[HSE06, of the electrons alone, at long wavelengths] Ba2ZnO3 (C2/c): birefringence = 0.038, refraction index = 1.944
[r2SCANh, of the electrons alone, at long wavelengths] LiZnBO3 (Cc): birefringence = 0.065, refraction index = 1.694
[r2SCAN, of the electrons alone, at long wavelengths] Cs₂SiB₄O₉ (C2): birefringence = 0.022, refraction index = 1.574
[r2SCANh, of the electrons alone, at long wavelengths] Ag₂MgSiTe₄ (I4̄): birefringence = 0.032, refraction index = 2.689
[HSE06, of the electrons alone, at long wavelengths] Ga₂Si₂O₇ (C2/c): birefringence = 0.050, refraction index = 1.699
[r2SCANh, of the electrons alone, at long wavelengths] orthorhombic Nd₂TiO₅: birefringence = 0.028, refraction index = 1.993
[r2SCAN0, of the electrons alone, at long wavelengths] Mg₇Al₂₂O₄₀ (Cm): birefringence = 0.006, refraction index = 1.676
[r2SCANh, of the electrons alone, at long wavelengths] monoclinic double perovskite Sr₂DyTaO₆: birefringence = 0.009, refraction index = 1.972
[r2SCAN, of the electrons alone, at long wavelengths] AuAlSiO4 (R3c): birefringence = 0.078, refraction index = 1.591
[HSE06, on the structure from r2SCAN+U, of the electrons alone, at long wavelengths] chromium metaphosphate (CrP₃O₉) (Cc): birefringence = 0.022, refraction index = 1.658
[r2SCAN, of the electrons alone, at long wavelengths] thortveitite (scandium disilicate): birefringence = 0.077, refraction index = 1.826; vs experimental value: refractive index = 1.785 (at 589 nm, middle principal value)
[r2SCANh, of the electrons alone, at long wavelengths] BaMo3O10 (P21/c): birefringence = 0.234, refraction index = 2.039
[HSE06, of the electrons alone, at long wavelengths] In₅P₃S₃ (Pmm2): birefringence = 0.075, refraction index = 2.600
[r2SCANh, of the electrons alone, at long wavelengths] orthorhombic praseodymium gallate: birefringence = 0.038, refraction index = 2.078
[r2SCAN, of the electrons alone, at long wavelengths] orthorhombic κ-gallium oxide: birefringence = 0.026, refraction index = 1.971; vs experimental value: Ga2O3 (Pna21): refractive index = 1.98 (film, 273 nm, at 633 nm, spectroscopic ellipsometry)
[PBE0, of the electrons alone, at long wavelengths] Na₂AlSn(PO₄)₃ (Cc): birefringence = 0.014, refraction index = 1.578